rev-vdW-DF2 predicts that Ge2BiGaTe5 [P3m1] has a D_calc of 6.765 g/cm3, an average nearest-neighbor distance of 2.944 Å, an a-axis lattice constant of 4.226 Å, a cell length c of 16.86 Å and a mean bond length between the Bi site and its 6 nearest neighbours of 3.163 Å.
PBE predicts that MnAu4 [I4/m] has a D_calc of 16.20 g/cm3, an average nearest-neighbor distance of 2.861 Å, an a-axis lattice constant of 6.560 Å, a cell length c of 4.016 Å and a mean bond length between the Mn site and its 12 nearest neighbours of 2.891 Å. As measured, it has a density of 16.7 g/cm³ (ordered tetragonal) and a = 6.459, c = 4.042 Å (tetragonal Ni4Mo-type, X-ray diffraction).
PBE gives MgSnSi2O7 [C2] a D_calc of 4.043 g/cm3, an average nearest-neighbor distance of 1.716 Å, an a-axis lattice constant of 6.562 Å, a length of lattice vector b of 8.477 Å, a cell length c of 4.727 Å and a lattice angle β of the conventional cell of 103.6 degrees.
PBE gives GaP (gallium(III) phosphide) [P-6m2] a D_calc of 4.656 g/cm3, an average nearest-neighbor distance of 2.620 Å, an a-axis lattice constant of 3.654 Å, a cell length c of 3.106 Å and a minimum distance from Ga to any other atom of 2.620 Å. Measurements on GaP (zincblende, F-43m) find a density of 4.13 g/cm³ (300 K).
rVV10 predicts that PtMo3Te8 [Pmm2] has a D_calc of 7.739 g/cm3, an average nearest-neighbor distance of 2.768 Å, an a-axis lattice constant of 3.611 Å, a length of lattice vector b of 14.13 Å, a cell length c of 6.324 Å and a mean bond length between the Pt site and its 6 nearest neighbours of 2.812 Å.
PBE gives MnNiAgIn [P4mm] (remark: not the ground state) a D_calc of 8.670 g/cm3, an average nearest-neighbor distance of 2.713 Å, an a-axis lattice constant of 3.326 Å, a cell length c of 5.822 Å and a mean bond length between the In site and its 12 nearest neighbours of 2.897 Å.
r2SCAN predicts that CdZnSe2 [P3m1] has a D_calc of 5.421 g/cm3, an average nearest-neighbor distance of 2.516 Å, an a-axis lattice constant of 4.155 Å, a cell length c of 20.64 Å and a mean bond length between the Se site and its 4 nearest neighbours of 2.559 Å.
PBE gives SnSi2Ge3 [Cc] a D_calc of 4.470 g/cm3, an average nearest-neighbor distance of 2.462 Å, an a-axis lattice constant of 7.092 Å, a length of lattice vector b of 12.31 Å, a cell length c of 7.083 Å and a lattice angle β of the conventional cell of 109.2 degrees.
PBE predicts that In4GaN5 [R-3m] has a D_calc of 8.016 g/cm3, an average nearest-neighbor distance of 2.301 Å, an a-axis lattice constant of 3.272 Å, a cell length c of 40.16 Å and a mean bond length between the In site and its 6 nearest neighbours of 2.340 Å.
PBEsol predicts that W3Hf5Si6Ge2 [Pmm2] has a D_calc of 11.01 g/cm3, an average nearest-neighbor distance of 2.638 Å, an a-axis lattice constant of 3.213 Å, a length of lattice vector b of 8.109 Å, a cell length c of 10.18 Å and a mean bond length between the Hf site and its 12 nearest neighbours of 2.913 Å.
PBE predicts that Ta2SbAsS10 [Pm] (at 10 gigapascals) has a D_calc of 5.631 g/cm3.
r2SCAN predicts that Al3AsP2 [P3m1] has a D_calc of 2.837 g/cm3, an average nearest-neighbor distance of 2.382 Å, an a-axis lattice constant of 3.917 Å, a cell length c of 9.595 Å and a mean bond length between the P site and its 4 nearest neighbours of 2.384 Å.
PBEsol gives Ga5SbP4As2 [Cm] a D_calc of 4.691 g/cm3, an average nearest-neighbor distance of 2.387 Å, an a-axis lattice constant of 18.03 Å, a length of lattice vector b of 3.911 Å, a cell length c of 7.857 Å and a lattice angle β of the conventional cell of 108.1 degrees.
PBEsol predicts that MnSi2O5 [C2/c] (magnetic moments reversed on every other (001) plane) has a D_calc of 4.047 g/cm3 and an average nearest-neighbor distance of 1.709 Å.
PBE gives InGaCuO4 [R3m] a D_calc of 6.135 g/cm3, an average nearest-neighbor distance of 1.998 Å, an a-axis lattice constant of 3.430 Å, a cell length c of 24.87 Å and a mean bond length between the Cu site and its 4 nearest neighbours of 2.002 Å.
LDA predicts that CuH2 [P4_2/mnm] has a D_calc of 5.242 g/cm3, an average nearest-neighbor distance of 1.677 Å, an a-axis lattice constant of 4.167 Å, a cell length c of 2.392 Å and a mean bond length between the Cu site and its 6 nearest neighbours of 1.708 Å.
PBEsol predicts that InGaO3 II has a D_calc of 6.671 g/cm3, an average nearest-neighbor distance of 1.992 Å, an a-axis lattice constant of 3.329 Å, a cell length c of 12.06 Å and a mean bond length between the Ga site and its 5 nearest neighbours of 1.938 Å. In experiments on it, a = 3.31, c = 12.039 Å (diffraction).
PBEsol predicts that Heusler MnRu2Si (remark: not the ground state) has a D_calc of 9.476 g/cm3, an average nearest-neighbor distance of 2.532 Å, an a-axis lattice constant of 5.847 Å and a mean bond length between the Ru site and its 8 nearest neighbours of 2.532 Å. In experiments on MnRu2Si (Fm-3m), a = 5.887 Å (L21, 298 K).
PBEsol predicts that ordered Ga0.6In0.4Sb [R3m] has a D_calc of 5.619 g/cm3, an average nearest-neighbor distance of 2.691 Å, an a-axis lattice constant of 4.438 Å, a cell length c of 54.44 Å and a mean bond length between the In site and its 4 nearest neighbours of 2.780 Å.
PBE predicts that Lu3ScAg4 [Im-3m] has a D_calc of 9.402 g/cm3, an average nearest-neighbor distance of 3.062 Å, an a-axis lattice constant of 7.072 Å and a mean bond length between the Lu site and its 8 nearest neighbours of 3.062 Å.
PBEsol gives Nb6BiSb [Pm-3] (-1% biaxial strain in the (001) plane) a D_calc of 10.23 g/cm3, an average nearest-neighbor distance of 2.674 Å, a shortest center-to-vertex distance in the Bi coordination polyhedron of 2.923 Å, a largest Bi–ligand distance in the first coordination shell of 2.958 Å and a relative change in the (001) interplanar spacing of 0.668 %.
PBEsol gives RbAg2SbTe4 [I-42m] a D_calc of 5.507 g/cm3, an average nearest-neighbor distance of 2.861 Å, an a-axis lattice constant of 7.462 Å, a cell length c of 10.11 Å and a mean bond length between the Rb site and its 4 nearest neighbours of 3.502 Å.
PBE predicts that rock-salt neodymium monoselenide [Fm-3m] has a D_calc of 6.752 g/cm3, an average nearest-neighbor distance of 3.016 Å, an a-axis lattice constant of 6.033 Å and a mean bond length between the Se site and its 6 nearest neighbours of 3.016 Å. In experiments on it, a = 5.907 Å (NaCl type).
PBE gives zinc aluminate spinel (biaxial ε_∥ = -1.5%, (001) plane) a D_calc of 4.518 g/cm3, an average nearest-neighbor distance of 1.923 Å, a shortest center-to-vertex distance in the O coordination polyhedron of 1.916 Å, a largest O–ligand distance in the first coordination shell of 1.965 Å and a relative change in the (001) interplanar spacing of 1.610 %. In experiments on unstrained ZnAl2O4 (gahnite, Fd-3m), the density is 4.55 g/cm³.